DFT results

crystal	symmetry	case	theory	result	measured
rhombohedral lanthanum cadmium manganese oxide La2CdMnO6	R-3, no. 148	-	PBE+U	atomic volume 13.4 Å^3/atom	-
tetragonal sodium lanthanum vanadium oxide NaLaVO4	I4mm, no. 107	shear strain of +5.4% between the [001] and [100] directions	GGA-PBE	magnetic moment 0.11 μ_B/atom	-
hexagonal HfCoGa intermetallic	P-62m, no. 189	(10-10) in-plane biaxial strain of -1.5%	GGA-PBEsol	atomic volume 14.4 Å^3/atom	-
trigonal Pb1 S1 Se1 Sn1	P3m1, no. 156	-	DFT-LDA	theoretical direct band gap 0.583 eV	-
trigonal Li3LaBi2 intermetallic	P-3m1, no. 164	(0001) in-plane biaxial strain of -2%	RPBE	atomic volume 24.7 Å^3/atom	unstrained Li3LaBi2 (P-3m1): volume 24.06 Å³/atom (200 K, diffraction)
α-NaOH	Cmcm	-	GGA-PBE	lowest zone-centre optic mode frequency (negative when imaginary) -191.3 cm-1	-
Ba2AlTaO6	P4/mmm	+5.4% shear strain between [100] and [001]	SevenNet-0+D3(BJ) (machine-learned potential)	strain-induced change in total energy 13.35 meV per atom; tangential stress 6.159 GPa	-
hexagonal Li2MgSn intermetallic	P63/mmc, no. 194	-	PET-MAD-S 1.6 (machine-learned potential)	bulk modulus K 32 GPa	-
In4Se3S	P3m1	-	PBE+D3(BJ)	theoretical band gap Eg 0.47 eV	-
CaInAs	P-62m	-	PET-OMAD-S (machine-learned potential)	ΔEf -0.61 eV/atom	-
Na4SeSO8	F222	-3.6% uniaxial strain along [100]	HSE06+D3(BJ)	theoretical band gap Eg 6.01 eV	-
rhombohedral Cl3 I3 Na2 Se1	R3m, no. 160	pressurized to 2 GPa	GGA-PBEsol	theoretical band gap Eg 0.52 eV	-
Cs2SnI6	Fm-3m	-1.5% uniaxial strain along [111]	HSE06@PBE	theoretical band gap Eg 0.93 eV	-
trigonal Mo1 S2 Te2 V1	P3m1, no. 156	-	HSE	maximum local spin moment 1.049 Bohr magnetons	-
monoclinic C3 Hf5 Sn2	C2/m, no. 12	pressurized to 3 GPa	DFT-LDA	DOS within ~0.2 eV of EF 0.247 states/eV per atom	-
Mg2Si	Fm-3m	-	GGA-PBEsol	bulk modulus K 56 GPa	bulk modulus 55 GPa (Voigt average from measured stiffnesses)